First-principles data

Rh$_2$Sb (Fm$\bar{3}$m); optB86b-vdW; density of states within about 0.2 eV of the Fermi level 0.426 states/eV per atom; mean Fermi velocity 6.917 10⁵ m/s; shear modulus (Hill average) 52.65 GPa; Young's modulus (Hill average) 143.2 GPa; elastic constant C11 250.9 GPa; elastic constant C12 130.6 GPa
Fe2AlB2 (Cmmm); WC; density of states within about 0.2 eV of the Fermi level 0.434 states/eV per atom; spin polarisation near the Fermi level -8.15 %; largest spin moment on one atom 1.283 μB; vs measured: ordered moment = 1.3 μB (for Fe, 8 K, neutron powder diffraction)
Al$_3$Ag$_2$Ni (P4/mmm), +1.5% equibiaxial strain in (001); DFT (PBE); density of states within about 0.2 eV of the Fermi level 0.260 states/eV per atom; energy relative to the unstrained cell 0.926 meV/atom; mean in-plane stress, positive in tension 1.024 GPa
CoAl3 (Pm-3m); DFT (PBEsol); density of states within about 0.2 eV of the Fermi level 0.368 states/eV per atom
TiN (Fm-3m), on the lattice of ZrN; DFT (PBEsol); density of states within about 0.2 eV of the Fermi level 0.574 states/eV per atom; mean Fermi velocity 5.568 10⁵ m/s; shear modulus (Hill average) 86.98 GPa; Young's modulus (Hill average) 196.5 GPa; elastic constant C11 153.1 GPa; elastic constant C12 56.02 GPa; vs measured: unstrained TiN (NaCl type, Fm-3m): Young's modulus = 390 GPa; unstrained TiN (cubic, Fm-3m): shear modulus = 192 GPa
MoP (P-6m2); DFT (PBEsol); density of states within about 0.2 eV of the Fermi level 0.378 states/eV per atom; mean Fermi velocity 6.417 10⁵ m/s
AlBaSi (P$\bar{6}$m2), -0.5% equibiaxial strain in (0001); AM05; density of states within about 0.2 eV of the Fermi level 0.573 states/eV per atom; mean Fermi velocity 4.224 10⁵ m/s; energy relative to the unstrained cell 0.626 meV/atom; mean in-plane stress, positive in tension -0.728 GPa
MoW (Imma); DFT (PBEsol); density of states within about 0.2 eV of the Fermi level 0.535 states/eV per atom; mean Fermi velocity 7.234 10⁵ m/s
TiBr$_3$, two-dimensional structure, +0.75% uniaxial strain along the shortest lattice vector; DFT (PBE); density of states within about 0.2 eV of the Fermi level 0.491 states/eV per atom; spin polarisation near the Fermi level 99.96 %; largest spin moment on one atom 0.744 μB; energy relative to the unstrained cell 0.267 meV/atom; uniaxial stress, positive in tension 0.191 N/m
FeO (P4$_2$/mmc); r2SCAN meta-GGA (remark: not the ground state); density of states within about 0.2 eV of the Fermi level 0.507 states/eV per atom; mean Fermi velocity 2.469 10⁵ m/s; spin polarisation near the Fermi level -68.58 %; largest spin moment on one atom 3.604 μB; vs measured: FeO (Fm-3m): ordered moment = 4.03 μB (for Fe, for the composition Fe₀.₉₉O, at 8 K, by neutron diffraction, on a powder)
AgPt (Pm$\bar{3}$m); TPSS (remark: doubtful); density of states within about 0.2 eV of the Fermi level 0.857 states/eV per atom
W2MoN3 (P-6m2); r2SCAN meta-GGA; density of states within about 0.2 eV of the Fermi level 0.531 states/eV per atom; shear modulus (Hill average) 156.7 GPa; Young's modulus (Hill average) 412.4 GPa; elastic constant C11 665.3 GPa; elastic constant C12 191.6 GPa; elastic constant C13 244.5 GPa
Hf$_2$SiGe (Pmmm); DFT-LDA; density of states within about 0.2 eV of the Fermi level 0.426 states/eV per atom
Ni$_2$YSi$_2$ (I4/mmm); PBE+rVV10L; density of states within about 0.2 eV of the Fermi level 0.610 states/eV per atom
MoWGeSi$_3$ (Cm), +3% biaxial strain parallel to (001), zero out-of-plane strain; revPBE; density of states within about 0.2 eV of the Fermi level 0.148 states/eV per atom
SiC (P6$_3$/mmc); r2SCAN meta-GGA; density of states within about 0.2 eV of the Fermi level 0.095 states/eV per atom
Pt$_9$Mo (P$\bar{6}$m2); DFT (PBEsol); density of states within about 0.2 eV of the Fermi level 1.423 states/eV per atom
HfMoN2 (P-6m2), +1.5% biaxial strain in the (11-20) plane; RPBE; density of states within about 0.2 eV of the Fermi level 0.635 states/eV per atom; energy relative to the unstrained cell 6.980 meV/atom; mean in-plane stress, positive in tension 6.758 GPa
TaC (P6$_3$/mmc), under 10 GPa; DFT (PBE); density of states within about 0.2 eV of the Fermi level 0.417 states/eV per atom
TiHfN$_2$ (Pmmn), +1.5% equibiaxial strain in (001); DFT (PBEsol); density of states within about 0.2 eV of the Fermi level 0.380 states/eV per atom
L12 ZnPt$_3$; r2SCAN meta-GGA; density of states within about 0.2 eV of the Fermi level 0.816 states/eV per atom; mean Fermi velocity 4.708 10⁵ m/s
AlV$_2$C MAX phase (P6$_3$/mmc), +1.2% axial strain in the [11$\bar{2}$0] direction; DFT (PBEsol); density of states within about 0.2 eV of the Fermi level 0.558 states/eV per atom; energy relative to the unstrained cell 1.485 meV/atom; uniaxial stress, positive in tension 3.694 GPa
Al$_3$InSb$_4$ (Pmm2); r2SCAN meta-GGA; density of states within about 0.2 eV of the Fermi level 0.594 states/eV per atom
Ga$_2$TeS (R$\bar{3}$m); DFT (PBEsol); density of states within about 0.2 eV of the Fermi level 0.414 states/eV per atom; mean Fermi velocity 8.564 10⁵ m/s; shear modulus (Hill average) 21.27 GPa; Young's modulus (Hill average) 57.53 GPa; elastic constant C11 94.64 GPa; elastic constant C12 54.03 GPa